Simulation summary

Compound  Symmetry  Functional  Volume [Å³/atom]  experiment
YCrO4  I41/a  SevenNet-0 (machine-learned potential)  12  YCrO4 (I41/amd): volume 13.17 Å³/atom (diffraction)
Heusler FeCo2Ge  Fm-3m, cubic  PBE  12  -
triclinic MgSnZn2O4  P1, triclinic  PBEsol  13  -
orthorhombic ordered WSi1.5Ge0.5  Amm2, orthorhombic  PET-MAD-S 1.6 (machine-learned potential)  14  -
beta-tin monotelluride  -  vdW-DF  36  volume 31.45 Å³/atom (diffraction)
tetragonal RbK2AuO  P4/mmm, tetragonal  MACE-MPA-0 (machine-learned potential)  31  -
rhombohedral AuZn  R-3m, rhombohedral  AM05  15  AuZn (Pm-3m): volume 15.58 Å³/atom (diffraction)
hexagonal Mn3Ir  P6_3/mmc, hexagonal  PBEsol  11  -
tetragonal MoFeCuMg  P4mm, tetragonal  PBEsol  14  -
rhombohedral ordered Hf0.5Zr0.5C  R-3m, rhombohedral  PET-MAD-S 1.6 (machine-learned potential)  13  -
YbGePI  R3m  rev-vdW-DF2  27  -
MgZnO2  Pmc21  MACE-MPA-0 (machine-learned potential)  12  -
monoclinic ordered InGa0.5Al0.5O3  Cm, monoclinic  SevenNet-0 (machine-learned potential)  12  -
rhombohedral ordered Ga0.6Al0.4Sb  R3m, rhombohedral  PET-OMat-S (machine-learned potential)  30  -
monoclinic ordered Sn0.375Ge0.625S0.5Se0.5  Pm, monoclinic  rev-vdW-DF2  24  -
orthorhombic Be6P2BiAs  Fmm2, orthorhombic  SevenNet-0 (machine-learned potential)  15  -
orthorhombic ordered Sc0.6In0.4N  Immm, orthorhombic  PBEsol  12  -
cubic ordered Hf0.25Zr0.75PtGe  P-43m, cubic  PET-OMat-S (machine-learned potential)  20  -
LiAg3  Pm-3m  PET-MAD-S 1.6 (machine-learned potential)  17  -
cubic ordered K0.75Na0.25  Fm-3m, cubic  PBEsol  60  -
monoclinic ordered Li2HfMo0.5W0.5O6  C2, monoclinic  PBE  13  -
trigonal Cd6MgHg5S6Te6  P31m, trigonal  r2SCAN  30  -
1T-HfSe2  P-3m1  PBE+D3(BJ)  24  -
orthorhombic Sn2SiGe3  Cmc2_1, orthorhombic  GFN1-xTB (tight binding)  26  -